Within DD-RSH-CAM, rhombohedral LaF$_2$Cl (space group R-3m) is found to have a calculated band gap E$_g$ of 9.44 eV. tetragonal HfZrAg$_2$Cu$_2$Al$_2$ (space group P-4m2) (on the lattice of HfZrPd2Cu2Al2) was studied in DFT-r2SCAN, where its nearest-neighbor distance averaged over all atoms equals 2.721 Å and its avg. NN distance at the Ag site (8 neighbors) equals 2.730 Å. Within r²SCANh, B1 MgO is found to have a calculated band gap E$_g$ of 6.55 eV. In experiments on it, the band gap is 7.8 eV. Within DFT-HSE06, SrCu3S3O (space group Pm) is found to have a N(E) within ~0.4 eV of E$_F$ of 0.219 states/eV per atom. Within PET-MAD-S 1.6 (machine-learned potential), orthorhombic KLi$_2$F$_3$ (space group Immm) (-0.8% biaxial strain in the (010) plane) is found to have a strain energy E$_s$ of 0.425 meV/atom and an average in-plane stress (tensile positive) of -0.746 GPa. kesterite Cu$_2$ZnSnSe$_4$ (-3% uniaxial strain along [001]) was studied in PET-OMAD-S (machine-learned potential), where its direction-averaged lattice contribution to the thermal conductivity at room temperature equals 6.097 W/m·K, its phonon thermal conductivity κ$_{ph}$ in the plane normal to c at room temperature equals 6.161 W/m·K, its c-axis lattice thermal conductivity at room temperature equals 5.968 W/m·K and its Tr(κ$_L$)/3 at room temperature with zero isotopic mass variance equals 6.173 W/m·K. Experiment gives Cu2ZnSnSe4 (I-4) a thermal conductivity of 3.75 W/(m K) (at slightly above 300 K, on a pressed powder). Experiment gives unstrained Cu2ZnSnSe4 (I-4) a thermal conductivity of 3.2 W/(m K). Within r²SCAN+SOC, monoclinic TlSiTe$_3$ (space group C2/m) is found to have a N(E) within ~0.2 eV of E$_F$ of 0.297 states/eV per atom. Within DFT-PBEsol, orthorhombic RbC$_2$N$_2$I$_3$ (space group Pmmn) is found to have an average volume per atom of 30.3 A^3/atom. Within DFT-PBEsol, hexagonal NaZnSb (space group P6$_3$/mmc) (remark: doubtful: two programs disagree under PBEsol) is found to have a ⟨ε$_∞$⟩ of 14.23 and a n$_{avg}$ (long-wavelength limit, mean over directions) of 3.772. SrCo2In2 (space group I4/mmm) (on the lattice of SrIr2In2) was studied in DFT-r2SCAN, where its N(E) within ~0.2 eV of E$_F$ equals 0.839 states/eV per atom, its spin polarization near the Fermi level equals -31.49 % and its maximum site-projected spin moment equals 1.877 μ_B. trigonal InGaAlAs$_3$ (space group P3m1) (+1.5% uniaxial strain along [0001]) was studied in GFN1-xTB (tight binding), where its average volume per atom equals 24.0 A^3/atom. Within HSE06+D3, orthorhombic LaBrI$_2$ (space group Cmcm) is found to have a calculated band gap E$_g$ of 3.34 eV. Within evGW0@r²SCAN, BaCaAg2As2 (space group C2/m) is found to have a calculated band gap E$_g$ of 0.27 eV. Within DFT-PBEsol, Pt2CuAl5 (space group Pm) is found to have a ρ(300 K) of 19.0 μΩ cm. Within r²SCAN+D4, rhombohedral LaAuO$_2$ (space group R-3m) is found to have a ⟨ε$_∞$⟩ of 4.750, a n$_{avg}$ (long-wavelength limit, mean over directions) of 2.179 and a signed birefringence (n$_ε$ − n$_ω$) of -0.020. Within DFT-PBEsol, tetragonal ZnAl$_2$SnBi$_4$ (space group I-42m) is found to have a bulk modulus K of 41 GPa.